DFT results

According to vdW-DF2, Y3Mg5 (space group I4/mmm, no. 139) has a mean atomic volume of 26.4 Å^3/atom.
According to r2SCAN+rVV10, Sc3S2 (space group R-3m) (remark: doubtful: it includes the strain energy of another functional's geometry) has a formation energy per atom of -1.76 eV atom⁻¹.
At the DFT-r2SCAN level, SnCu (space group P6/mmm, no. 191) shows a lowest q = 0 optical phonon frequency ν_opt (minus sign if imaginary) of 34.89 cm-1.
According to DFT-PBEsol, delafossite InAgO2 (space group R-3m, no. 166) (-1.6% biaxial strain parallel to (11-20)) has a mean atomic volume of 14.4 Å^3/atom. In experiments on unstrained InAgO2 (R-3m), the volume is 14.63 Å³/atom (diffraction).
According to DFT-HSE06, MoCo5 (space group Cmmm) (on the lattice of MoPd5) (remark: doubtful: the cell isn't fully relaxed) has a magnetic moment per atom of 2.08 μB per atom.
At the GW (G0W0@r2SCAN) level, SrLiP (space group R-3m, no. 166) shows a calculated min. direct gap of 2.291 eV.
At the HSEsol level, CoFe4Cr (space group F-43m, no. 216) (in the CrFe4Pd lattice) shows a N(E) within ~0.2 eV of EF of 0.662 states/eV per atom, a spin polarisation near the Fermi level of -57.77 % and a highest spin magnetic moment among all atomic sites of 3.567 Bohr magnetons.
According to DFT-PBEsol, TiSc2S4 (space group Cmmm, no. 65) has a lowest q = 0 optical phonon frequency ν_opt (minus sign if imaginary) of 117.7 cm-1, a λ of 0.479 and an average distance an electron travels between collisions at 300 K of 3.421 nm.
At the DFT-r2SCAN level, SnAu2Ni2Ag (space group Imm2, no. 44) shows a N(E) within ~0.4 eV of EF of 0.721 states/eV per atom and a max. Γ phonon freq. (computed cell) of 277.6 cm-1.
According to DFT-HSE06, ZnFeY2C (space group P4/mmm, no. 123) has a bulk elastic modulus of 114 GPa.
According to PET-OMat-S (machine-learned potential), NaGeSb (space group P63mc, no. 186) has a bulk elastic modulus of 28 GPa.
According to DFT-r2SCAN, HfNbVN3 (space group Cm) has a D_calc of 9.603 g cm⁻³, a mean nearest-neighbour (NN) spacing of 2.144 Å, a lattice parameter along the a axis of 7.559 Å, a cell length b of 2.949 Å, a c-axis lattice parameter of 5.803 Å and a lattice angle β of the conventional cell of 103.1 °.
According to PET-OMAD-S (machine-learned potential), ordered Ba0.5Sr0.5Pb2Te3 (space group C2/m, no. 12) (-3.6% axial strain along [010] at fixed cross-section) has an energy relative to the unstrained structure of 9.313 meV per atom and a uniaxial stress (+ tensile, − compressive) of -2.442 GPa.
At the DFT-HSE06 level, ordered PbGe0.5Sn0.5 (space group P3m1, no. 156) shows a mean atomic volume of 35.0 Å^3/atom.
At the N12 level, GaCoFeV (space group F-43m, no. 216) (+1.6% biaxial strain parallel to (001)) shows a mean atomic volume of 11.5 Å^3/atom.
According to DFT-PBEsol, Cr2FeAl (space group Pmmm) (-1.2% biaxial strain in the (001) plane) (remark: doubtful; without LO-TO splitting) has a highest Γ-point phonon frequency of 439 cm-1.
According to DFT-r2SCAN, PtSbSe (space group Pmn21, no. 31) has a formation energy per atom of -0.45 eV atom⁻¹.
According to DFT-HSE06, Li2AuCl (space group Fm-3m) has a mean atomic volume of 18.5 Å^3/atom.
According to DFT-PBEsol, AuSrBaSb (space group F-43m, no. 216) (remark: doubtful) has an average ε∞ of 23.14 and a static refractive index n(0) averaged over directions of 4.810.
At the DFT-PBEsol level, LuNaS2 (space group R-3m, no. 166) (+1.5% biaxial strain parallel to (0001)) shows a calculated band gap of 2.22 eV.
According to SevenNet-l3i5 (machine-learned potential), ordered CuSn0.5Si0.5S2 (space group I-42m, no. 121) has a mean atomic volume of 20.2 Å^3/atom.
At the mBEEF level, InCrCu2O4 (space group C2/m, no. 12) (remark: not the ground state; doubtful: it includes the strain energy of another functional's geometry) shows a formation energy per atom of -1.48 eV atom⁻¹.
According to HSE06+D3, HRhS2 (space group Pmn21, no. 31) (+1% biaxial strain parallel to (010)) has a longest Rh bond length in the first coordination shell of 2.391 Å and an out-of-plane strain normal to (010) of -1.128 %.
At the evGW@r2SCAN level, TiBaF6 (space group R-3m, no. 166) (-1.2% uniaxial deformation along [11-20]) shows a calculated band gap of 10.77 eV.